Task: estimate the PBEsol result for alpha-YPS.
Answer: cell volume per atom 12 Å3/atom
Measurements on it find a volume of 11.89 Å³/atom (diffraction).

Task: estimate the RPA@r2SCAN result for ordered ScAs₀.₅Sb₀.₅ [P4/mmm, tetragonal].
Answer: energy per atom referenced to the P63/mmc structure 59.17 meV atom⁻¹